Simulation summary

* manganese(III) sulfide in #167: CHGNet 0.3.0 (machine-learned potential) (remark: not the ground state) V/N 14.7 A^3/atom
* tetragonal tungsten disilicide in #139, ε_[100] = -3%, uniaxial: LAK V/N 13.2 A^3/atom [experimental value: unstrained WSi2 (I4/mmm): volume 13.48 Å³/atom (diffraction)]